monoclinic Zr2VN2(001) surface in No. 12, 11.0 Å film by r2SCAN → calculated VBM–CBM gap 0.00 eV
monoclinic Na3HoCl6 in No. 14 by HSE06 → calculated VBM–CBM gap 5.74 eV
scheelite-type YAsO4 by r2SCANh → calculated VBM–CBM gap 5.88 eV
rhombohedral MgCd4S3Se2(11-20) surface in No. 160, 4.2 Å film by HISS → calculated VBM–CBM gap 3.51 eV
monoclinic GeBiTe3 in No. 11 by HSE06 → calculated VBM–CBM gap 0.00 eV
Hg2SeTe in Pmn21, (100) surface, 6.7 Å film by PBEsol → calculated VBM–CBM gap 0.70 eV
rhombohedral ZnSiO3(11-20) surface in No. 160, 7.8 Å film by HSE06 → calculated VBM–CBM gap 4.62 eV
tetragonal AgZn2GaO4(100) surface in No. 121, 12.0 Å film by r2SCAN → calculated VBM–CBM gap 0.87 eV
monoclinic TaW5(100) surface in No. 12, 14.3 Å film by HSE12s → calculated VBM–CBM gap 0.00 eV
triclinic ordered Ga2Te2.5Se0.5 in No. 1 by HSE06 → calculated VBM–CBM gap 1.57 eV
tetragonal Sc5CoNi4 in No. 123 by HSE06 → calculated VBM–CBM gap 0.00 eV
TaW2Mo4 in I4mm by HSE06 → calculated VBM–CBM gap 0.00 eV
monoclinic Rh2CoRu5Ni4 in No. 8 by HSEsol → calculated VBM–CBM gap 0.00 eV
ZrTiAg, (101) thin film, about 10 Å thick by HSE06 → calculated VBM–CBM gap 0.00 eV
monoclinic K2CN2 in No. 12 by HSE06 → calculated VBM–CBM gap 4.46 eV
MgO in P63mc, (10-10) surface, 11.3 Å film by BEEF-vdW → calculated VBM–CBM gap 1.71 eV; vs experiment: bulk MgO (magnesia, Fm-3m): band gap = 7.8 eV
Hf3Si2, (101) thin film, about 8 Å thick, with Ti for the outermost Hf by HSE06 → calculated VBM–CBM gap 0.00 eV
hexagonal MoPt3Pd3(0001) surface in No. 176, 11.2 Å film by PBEsol → calculated VBM–CBM gap 0.00 eV
trigonal GdLa2O3(10-10) surface in No. 164, 12.2 Å film by r2SCAN → calculated VBM–CBM gap 0.00 eV
PbCd3S4 in Cm, (010) surface, 8.4 Å film by HISS+SOC → calculated VBM–CBM gap 2.65 eV
orthorhombic Ir3Rh3Al2 in No. 47 by vdW-DF3-opt1 → calculated VBM–CBM gap 0.00 eV
tetragonal Ti4IrCu(110) surface in No. 123, 4.2 Å film by HSE03 → calculated VBM–CBM gap 0.00 eV
cubic RbBaHgBi(110) surface in No. 216, 11.9 Å film by HSE03 → calculated VBM–CBM gap 0.96 eV
tetragonal RhNiP in No. 129 by BEEF-vdW → calculated VBM–CBM gap 0.00 eV
monoclinic BaAgBiS3(100) surface in No. 11, 8.2 Å film by r2SCAN+D3(BJ)-ATM → calculated VBM–CBM gap 0.39 eV
rhombohedral Au2Ni3Sn2 in No. 166 by HSE06 → calculated VBM–CBM gap 0.00 eV
tetragonal Ca2PdIn(110) surface in No. 123, 7.4 Å film by LDA → calculated VBM–CBM gap 0.00 eV
triclinic Ag2PdSnF8(110) surface in No. 2, 7.5 Å film by HSE06 → calculated VBM–CBM gap 3.12 eV
rhombohedral KRhF6(11-20) surface in No. 166, 11.3 Å film by TASK → calculated VBM–CBM gap 0.00 eV
tetragonal EuFCl(100) surface in No. 129, 6.0 Å film by r2SCAN → calculated VBM–CBM gap 0.73 eV
tetragonal RuZn3 in No. 139 by HSE12s → calculated VBM–CBM gap 0.00 eV
hexagonal HfN(10-10) surface in No. 194, 5.4 Å film by HSE06 → calculated VBM–CBM gap 0.00 eV; vs experiment: bulk HfN (Fm-3m): band gap = 0 eV (a metal, no gap)